DFT results

1. CuThSe [P4/nmm], (001) surface: the study of adsorption in HSE06 (starting from r²SCAN's structures) adsorption energy of H by HSE06 -0.47 eV
2. Li24CrNb7O32 [Cm]: r2SCAN volume 9.1 Å³ per atom
3. Mo1 N2 Ti1(1 0 0) surface [Pnma, no. 62]: r2SCAN surface energy 1.92 J/m²
4. C2 Cr3 Ga2 V1 [P3m1, no. 156], without spin polarization: r2SCAN calculated band gap 0.00 eV
5. Co7 Fe9 [Pm$\bar{3}$m, no. 221]: r2SCAN formation energy -0.21 eV per atom
6. O28 Sb1 Sc8 Si7 [Cm, no. 8]: r²SCAN0 (remark: the magnetic order is undecided) largest atomic moment 0.18 μB, magnetisation 0.02 T
7. As4 Ga2 Si1 Zn1(1 0 1) surface [I$\bar{4}$2m, no. 121]: r²SCAN+rVV10 surface energy 1.09 J/m²
8. Y2ScN3 [P-3m1]: HSE06 volume 13.4 Å³ per atom
9. FeO (iron monoxide) [I4/mmm, no. 139]: r²SCAN+U bulk modulus 160 GPa [experimental value: FeO (wüstite, Fm-3m): bulk modulus 150 GPa (298 K, DAC XRD compression)]
10. Ba1 In1 P1 [Pnma, no. 62]: r2SCAN shear modulus 20 GPa, Young's modulus 49 GPa
11. ordered Hf$_{0.5}$Zr$_{0.5}$O$_{2}$ [P2$_{1}$, no. 4]: r2SCAN bulk modulus 197 GPa
12. Ni1 O6 Sr1 Te1 [P312, no. 149]: r²SCAN+rVV10 shear modulus 56 GPa, Young's modulus 144 GPa
13. As1 Se2 [C2, no. 5]: r²SCAN+rVV10 volume 26.7 Å³ per atom
14. mullite-type Bi$_{2}$Ga$_{4}$O$_{9}$: PBEsol bulk modulus 94 GPa [experimental value: bulk modulus 102 GPa (synchrotron powder XRD in diamond anvil cell)]
15. La2Te2S [Pnma], (111) surface: r²SCAN+rVV10 surface energy 0.76 J/m²
16. Be2 In1 Zr2 [P4/mbm, no. 127]: r2SCAN volume 16.7 Å³ per atom
17. BaCu3Sb2 [P-1], no spin: r2SCAN density 7.02 g/cm³, cohesive energy 3.55 eV/atom, states at Fermi level 0.292 per eV per atom
18. O48 Ru15 Y16 Zr1 [P$\bar{1}$, no. 2]: r2SCAN bulk modulus 202 GPa
19. Al1 Fe4 Zr1(1 1 1) surface [F$\bar{4}$3m, no. 216]: r2SCAN surface energy 2.11 J/m²
20. NbTe$_{2}$ (niobium(IV) telluride) [P6$_{3}$/mmc, no. 194], (0001)-oriented surface: r²SCAN+rVV10 work function 5.18 eV
21. Lu1 Nd1 O3 [Pnma, no. 62]: r²SCAN+rVV10 bulk modulus 164 GPa
22. chalcopyrite magnesium germanium diphosphide(1 1 0) surface: band alignment in G0W0 (on r²SCAN's bands) (remark: about 0.3 eV less on a face of like energy) electron affinity by G0W0 3.86 eV, barrier for holes from InP by G0W0 at the most stable face 0.18 eV, limiting barrier from InP by G0W0 0.18 eV
23. O11 Sr4 V4 [C2, no. 5]: r2SCAN volume 12.9 Å³ per atom
24. Be1 Cd1 P4 Si2(1 0 0) surface [I$\bar{4}$, no. 82]: r²SCAN+rVV10 semilocal electron affinity 4.03 eV, semilocal ionisation energy 5.61 eV
25. As1 Ca4 Cl5 [C2/m, no. 12]: an estimate of Ce³⁺'s light (r²SCAN+U ΔSCF and a learned potential's force constants) estimated Stokes shift of Ce³⁺ 0.13 eV, estimated width of each of Ce³⁺'s two emission bands at 300 K 140 meV
26. Co2 Er2 U1 [C2/m, no. 12]: r2SCAN volume 19.6 Å³ per atom
27. Cd4GeS6 [Cc]: HSE06 calculated band gap 2.45 eV [experimental value: band gap 2.52 eV]
28. B3 Ru7 [P6$_{3}$mc, no. 186], dilute solid solution of aluminum: r2SCAN heat of solution of Al -1.27 eV, heat of solution of Al at saturation 0.18 eV, change of volume by one atom of Al -0.8 Å³
29. La4Mg3Ni2 [P2/m]: r²SCAN+rVV10 net magnetic moment 0.00 μB per atom
30. Bi1 In2 P1 [I$\bar{4}$2d, no. 122]: HSE06+D3 formation energy -0.09 eV per atom
31. Al4 Cd1 S1 Sb4 [R3m, no. 160]: G0W0@r²SCAN calculated band gap by G0W0 1.56 eV
32. Li15 Sn4 [I$\bar{4}$3d, no. 220]: r2SCAN shear modulus 17 GPa, Young's modulus 42 GPa